Computed values

ordered GaTe0.375Se0.375S0.25 in Pm, no. 6 was studied in PBE+D3(BJ), where its V/N equals 25.7 Å³ per atom. YHf2TaO8 in I-4 was studied in r2SCAN meta-GGA, where its V/N equals 11.5 Å³ per atom. Within r2SCAN meta-GGA, VWNb2O8 in Cmm2, no. 35 (-1.5% biaxial strain in the (001) plane) is found to have a V/N of 11.1 Å³ per atom. Within DFT (PBEsol), SnCdCu2Te4 in I-42m, no. 121 (-1.2% biaxial strain in the (001) plane) is found to have a V/N of 29.1 Å³ per atom. Within MACE-MPA-0 (machine-learned potential), ordered SrHf0.5Ti0.5O3 in Pmm2, no. 25 is found to have a V/N of 13.4 Å³ per atom. Within DFT (PBE), TlFe3Te3 in P63/m, no. 176 is found to have a V/N of 23.5 Å³ per atom. Experimentally, it has a volume of 22.84 Å³/atom (diffraction). Within MACE-MPA-0 (machine-learned potential), SbNiO3 in R3, no. 146 is found to have a V/N of 12.2 Å³ per atom. Within DFT (PBE), ordered Ge0.125Si0.875 in I-42m, no. 121 (-0.5% biaxial strain in the (001) plane) is found to have a V/N of 20.8 Å³ per atom.